ScPdAu4 (space group C2/m) by DFT (PBEsol) → lattice constant a 5.035 Å, cell parameter along the b axis 8.623 Å, c 5.008 Å, calculated density 15.49 g cm⁻³, average nearest-neighbor distance 2.802 Å, lattice angle β of the conventional cell 112.2 °
Mg2CdHg4S7 (space group R3m) by HSE06 hybrid DFT → lattice constant a 4.139 Å, c 70.62 Å, calculated density 5.649 g cm⁻³, average nearest-neighbor distance 2.513 Å, distance from cadmium to the closest atom in its first coordination shell 2.541 Å, distance from cadmium to the furthest atom in its first coordination sphere 2.555 Å
TiCoPtGa (space group I-4m2), under 8 GPa by r2SCAN meta-GGA → lattice constant a 3.832 Å, c 7.119 Å, calculated density 11.81 g cm⁻³, average nearest-neighbor distance 2.615 Å, distance from gallium to the closest atom in its first coordination shell 2.615 Å, distance from gallium to the furthest atom in its first coordination sphere 2.710 Å
CoB (space group Pnma), -3% biaxial strain in the (010) plane by r2SCAN meta-GGA → lattice constant a 4.960 Å, cell parameter along the b axis 3.130 Å, c 3.765 Å, calculated density 7.926 g cm⁻³, average nearest-neighbor distance 1.938 Å, distance from boron to the closest atom in its first coordination shell 1.867 Å; vs experiment: CoB (Pnma): a = 5.243, b = 3.037, c = 3.948 Å (diffraction, on the paper's own axes); unstrained CoB (Pnma): density 7.32 g/cm³ (theoretical density)
BaLaPd2P2 (space group P-3m1), under 3 GPa by r2SCAN meta-GGA → lattice constant a 4.210 Å, c 8.617 Å, calculated density 6.918 g cm⁻³, average nearest-neighbor distance 2.696 Å, distance from barium to the closest atom in its first coordination shell 3.327 Å, distance from barium to the furthest atom in its first coordination sphere 3.379 Å
ZnTaVO6 (space group P1), biaxial ε∥ = +3%, (001) plane by DFT (PBEsol) → lattice constant a 3.850 Å, cell parameter along the b axis 5.479 Å, c 6.727 Å, calculated density 4.862 g cm⁻³, average nearest-neighbor distance 1.793 Å, distance from zinc to the closest atom in its first coordination shell 1.897 Å
ordered CsMg0.5Cd0.5Br3 (space group Fm-3m) by HSE06 hybrid DFT → lattice constant a 10.97 Å, calculated density 4.441 g cm⁻³, average nearest-neighbor distance 2.939 Å
SrGeNb2O8 (space group C2/m), biaxial ε∥ = -3%, (001) plane by HSE06 hybrid DFT → lattice constant a 8.613 Å, cell parameter along the b axis 5.602 Å, c 7.309 Å, calculated density 4.465 g cm⁻³, average nearest-neighbor distance 1.883 Å, distance from germanium to the closest atom in its first coordination shell 1.834 Å